First-principles data

We ran GGA-PBEsol on Zr2CSe MAX phase (space group P6_3/mmc) and found that its density of states within about 0.2 eV of the Fermi level is 0.191 states/eV per atom.
Experimentally, GaAs (F-43m) has a highest zone-centre phonon of 267.5 cm⁻¹ (zone-centre TO phonon). When zinc-blende gallium arsenide (space group F-43m) is calculated with GGA-PBEsol (remark: without LO-TO splitting), the highest zone-center phonon is 268 cm-1.
When rhombohedral Ru4GeSi3 (space group R3) (uniaxial strain ε = +1.2% along [0001]) is calculated with r²SCAN, the theoretical smallest direct gap is 0.324 eV.
When trigonal Ta3Nb2VN6 (space group P3) is calculated with r²SCAN, the volume is 11.1 Å³/atom.
We ran PW91 on rhombohedral TiSiC2 (space group R3m) (uniaxial strain ε = -1% along [0001]) and found that its theoretical smallest direct gap is 1.413 eV.
When hexagonal TiMo2C3 (space group P-6m2) is calculated with SevenNet-l3i5 (machine-learned potential), the volume is 10.4 Å³/atom.
We ran DFT-LDA on rock-salt yttrium monosulfide and found that its density of states within about 0.2 eV of the Fermi level is 0.437 states/eV per atom and its mean Fermi velocity is 9.048 10⁵ m/s.
We ran GGA-PBE on 6H-SiC (space group P63mc) (+1.6% biaxial strain in the (0001) plane) and found that its strain normal to the (0001) plane is -0.311 %.
When BaNi2GeAs (space group C2/m) (C2/m order with 44% unlike pairs) is calculated with WC, the density of states within about 0.4 eV of the Fermi level is 0.624 states/eV per atom.
When monoclinic K2TaNbO6 (space group C2) is calculated with r²SCAN, the hole mass (harmonic mean over directions) is 1.721 m_e.
When cubic Rb2AgYCl6 (space group Fm-3m) (in the Rb2AgSbCl6 lattice) is calculated with r²SCAN, the mean distance to the nearest neighbour is 2.849 Å and the mean distance from the Y site to its 6 nearest neighbours is 2.614 Å.
We ran GGA-PBEsol on TaNbC (space group P3m1) (+1% uniaxial strain along [1-100]) and found that its theoretical band gap is 0.00 eV.